Simulation summary

| Formula | Symmetry | Case | experiment | Functional | Remark | Volume [Å³/atom] |
|---|---|---|---|---|---|---|
| RbPb2Br5 | I4/mcm | - | volume = 32.05 Å³/atom (diffraction) | HSE06+D3 | - | 31 |
| ulexite (NaCaB5O6(OH)6·5H2O) | - | - | volume = 8.61 Å³/atom (diffraction) | revPBE | - | 10 |
| euclase (BeAlSiO4(OH)) | - | - | volume = 8.67 Å³/atom (diffraction) | revTPSS | - | 9 |
| BaHgSe2 | Pmc21 | - | volume = 30.76 Å³/atom (153 K, diffraction) | PBE+D3 | - | 31 |
| CaZnOS | P63mc | - | - | optB86b-vdW | - | 17 |
| K3Mo10O30 | C2/m | - | volume = 14.08 Å³/atom (diffraction) | revPBE | - | 16 |
| γ-CuBr | F-43m | on the r2SCAN structure | volume = 23.03 Å³/atom (diffraction) | AFQMC | in a supercell of 8 atoms, carried to the infinite crystal by the RPA | 23 |
| USi3 | Pm-3m | - | volume = 16.36 Å³/atom (diffraction) | r2SCANh | - | 16 |
| rock-salt CaTe | - | - | volume = 31.93 Å³/atom (diffraction) | r2SCAN+rVV10, at 300 K with vibrations | - | 32 |
| YbFe2O4 | R-3m | - | volume = 12.33 Å³/atom (diffraction) | DFT-LDA | - | 11 |
| h-HoMnO3 | - | - | volume = 12.43 Å³/atom (diffraction) | B3LYP | - | 13 |
| Na2ZnGe2S6 | Cc | - | volume = 22.68 Å³/atom (293 K, diffraction) | revTPSS | - | 24 |
| tetragonal CsAuBr3 perovskite | I4/mmm | - | - | PBE0 | - | 37 |
| half-Heusler MnPtSn | F-43m | - | volume = 20.48 Å³/atom (diffraction) | revPBE | - | 20 |
| rhombohedral B4C | R-3m | - | - | RPBE | - | 8 |
| V2GeC MAX phase | - | - | - | r2SCAN+D3 | - | 12 |
| NaCl-type YbTe | - | - | volume = 32.25 Å³/atom (diffraction) | r2SCANh | - | 32 |
| Ni | Fm-3m | - | volume = 10.94 Å³/atom (diffraction) | B3LYP | - | 11 |
| scheelite-type BaMoO4 | - | - | volume = 16.67 Å³/atom (298 K, diffraction) | BLYP | - | 18 |
| Y2Fe14B | P42/mnm | - | volume = 13.54 Å³/atom (diffraction) | r2SCAN+D3 | - | 13 |
| AlB2-type ThSi2 | - | - | volume = 19.35 Å³/atom (diffraction) | optB86b-vdW | - | 20 |
| MgTe2O5 | Pbcn | - | volume = 14.44 Å³/atom (295 K, diffraction) | HSEsol | - | 14 |
| PrFe4P12 | Im-3 | - | volume = 14.03 Å³/atom (diffraction) | optB88-vdW | - | 14 |
| BaMn2As2 | I4/mmm | - | - | GGA-PBEsol | - | 21 |